Calculated properties

When LaOSe (space group Cmce, #64) is calculated with DFT (r2SCAN), the volume per atom is 21.0 Å^3/atom.

We ran r²SCAN+rVV10 on KLi5O3 (space group P21/m, #11) and found that its volume per atom is 10.2 Å^3/atom.

We ran vdW-DF-cx on BCdF4I (space group C2, #5) and found that its volume per atom is 20.0 Å^3/atom.

Measurements on FeO2 (P1) find a volume of 14.21 Å³/atom (diffraction). We ran r²SCAN+U on iron dioxide (space group P42/mnm, #136) and found that its volume per atom is 10.1 Å^3/atom.

When B5MgNb2 (space group R-3m, #166) is calculated with DFT (r2SCAN), the volume per atom is 10.1 Å^3/atom.

Experimentally, PtTe2 (P-3m1) has a volume of 24.43 Å³/atom (diffraction). When 1T-platinum ditelluride is calculated with r²SCAN+rVV10, the volume per atom is 25.0 Å^3/atom.

When HgK2O6Se2 (space group R-3m, #166) is calculated with DFT (r2SCAN), the volume per atom is 16.5 Å^3/atom.

Experiment gives LiMnO4 (Cmcm) a volume of 12.27 Å³/atom (diffraction). We ran r²SCAN+rVV10 on LiMnO4 (space group Cmcm) and found that its volume per atom is 11.5 Å^3/atom.

Experiment gives IrSc (Pm-3m) a volume of 16.48 Å³/atom (diffraction). We ran DFT (PBE) on B2 IrSc (space group Pm-3m, #221) and found that its volume per atom is 16.8 Å^3/atom.

We ran r²SCAN+rVV10 on F4Ge5O8 (space group P2/m, #10) and found that its volume per atom is 9.9 Å^3/atom.

When Hf3K2Se6 (space group C2/m, #12) is calculated with DFT (PBE), the volume per atom is 27.4 Å^3/atom.

We ran DFT (r2SCAN) on Dy3PbPd2Y2 (space group I4cm, #108) and found that its volume per atom is 25.9 Å^3/atom.

When RhSn (P213) is measured, the volume is 16.90 Å³/atom (diffraction). When RhSn (space group Pnma, #62) (ISPIN = 1) is calculated with DFT (r2SCAN), the volume per atom is 18.7 Å^3/atom.

When Nb3NiSi3 (space group C2/m, #12) is calculated with DFT (r2SCAN), the volume per atom is 14.8 Å^3/atom.

We ran DFT (r2SCAN) on B2Ru2Th (space group Fddd, #70) and found that its volume per atom is 14.9 Å^3/atom.

When Pt2Si (I4/mmm) is measured, the volume is 15.49 Å³/atom (diffraction). We ran DFT (r2SCAN) on alpha-diplatinum silicide and found that its volume per atom is 15.4 Å^3/atom.